[DFT-PBEsol] tetragonal TiNiSi₂ (P4/mmm), (110) plane strained biaxially by +1.5%, remaining dimensions unchanged: theoretical bandgap energy = 0.00 eV
[DFT-PBEsol] β-sodium gallate: theoretical bandgap energy = 2.91 eV
[DFT-PBE] orthorhombic Mg₂InN (Cmcm): theoretical bandgap energy = 0.00 eV
[HSE06@PBE] trigonal BeCd₃O₄ (P3m1): theoretical bandgap energy = 1.46 eV
[DFT-PBE] monoclinic Nb₃MoS₈ (Cm), biaxial ε∥ = -1.2%, (100) plane: theoretical bandgap energy = 0.00 eV
[HSE06+SOC] rhombohedral ScInN₂ (R3̄m), biaxial ε∥ = +3%, (112̄0) plane: theoretical bandgap energy = 2.72 eV
[DFT-HSE06] orthorhombic In₂GaNAs₂ (Imm2): theoretical bandgap energy = 0.00 eV
[DFT-HSE06] MgCr2O4 (I41/amd), +3% biaxial strain in the (001) plane: theoretical bandgap energy = 4.40 eV [measured: MgCr2O4 (Fd-3m): band gap = 3.47 eV (nanostructure, UV-vis absorbance)]